{"formula": "Pb3Sn2S5", "sg": "C2/m", "xc": "DFT (r2SCAN)", "remark": "doubtful: the gap is so narrow that the bands may be crossed or inverted", "computed smallest valence-to-conduction band gap at the same k-point [eV]": 0.119}
{"formula": "rutile hafnium oxide", "case": "H(i)^{×}, supercell size: 24 atoms", "xc": "DFT (LDA)", "maximum atomic displacement in the host lattice [Å]": 0.386}
{"formula": "Bi2Te2S", "sg": "R-3m", "case": "2D slab, 2L", "xc": "PBE+D3(BJ)", "wavenumber of the lowest-lying optical phonon at the Brillouin zone centre (negative if imaginary) [cm⁻¹]": 15.70}
{"formula": "Zn4S3Te", "sg": "P3m1", "case": "(11-20) surface, 7.8 Å film", "xc": "RPBE", "remark": "doubtful: it includes the strain energy of another functional's geometry", "surface formation energy [J/m²]": 0.18}
{"formula": "w-BN", "sg": "P63mc", "xc": "WC", "computed maximum gap around the Fermi energy [eV]": 5.008, "computed E_gap (HOMO-LUMO) [eV]": 5.008, "experiment": "BN (hexagonal, P63/mmc): band gap = 5.97 eV (bulk)"}
{"formula": "Ta2O5", "sg": "Cmmm", "xc": "HSE06@PBE", "computed electronic band gap [eV]": 3.95, "experiment": "Ta2O5 (phase not stated): band gap = 3.9 eV"}
{"formula": "ordered In0.5Al0.5As(10-10)", "sg": "P-3m1", "case": "10.0-Å-thick slab", "xc": "DFT (LDA)", "workfunction [eV]": 5.17}
{"formula": "alpha-manganese sulfide", "sg": "Fm-3m", "xc": "DFT-PBE", "remark": "not the ground state", "total magnetic moment per atom [μB/atom]": 2.27}
{"formula": "NiPS3 (nickel phosphorus trisulfide)", "sg": "C2/m", "case": "2D slab, 2L", "xc": "r2SCAN+rVV10", "remark": "not the ground state", "ionization potential (IP) [eV]": 5.64, "experiment": "NiPS3 (C2/m): ionisation energy = 6.2 eV (UV photoelectron spectroscopy)"}
{"formula": "BaNCSCl", "sg": "P2_1/m", "xc": "GW (G0W0 from PBEsol)", "computed electronic band gap [eV]": 6.27}
{"formula": "Bi2Te3 (bismuth telluride)", "sg": "R-3m", "case": "2D slab, 1-layer", "xc": "vdW-DF-cx", "ionization potential (IP) [eV]": 5.47, "experiment": "Bi2Te3 (R-3m): ionisation energy = 5.3 eV (photoemission threshold)"}
{"formula": "SnGeSb4Te8", "sg": "Cm", "case": "sheet, 2 layers", "xc": "DFT (LDA)", "remark": "doubtful", "workfunction [eV]": 5.22}
{"formula": "TlI (thallium iodide)", "sg": "Fm-3m", "case": "(001) surface plane, 7.1-Å-thick slab", "xc": "DFT (LDA)", "computed smallest valence-to-conduction band gap at the same k-point [eV]": 2.613, "experiment": "bulk TlI (Cmcm): band gap = 2.8 eV"}
{"formula": "hexagonal cadmium telluride(10-10)", "case": "16.1-Å-thick slab", "xc": "PBE0@PBE", "computed electronic band gap [eV]": 2.38, "experiment": "CdTe (P63mc): band gap = 1.47 eV (film, UV-Vis absorption)"}
{"formula": "La2O3", "sg": "P6/mmm", "case": "F substituting for O, 1 in 18", "xc": "SevenNet-l3i5 (machine-learned potential)", "substitution energy E_sub [eV]": -1.07}
{"formula": "TaMn2Al", "sg": "Fm-3m", "case": "(110) surface, 6.3 Å film", "xc": "DFT-PBEsol", "total magnetic moment per atom [μB/atom]": 0.86}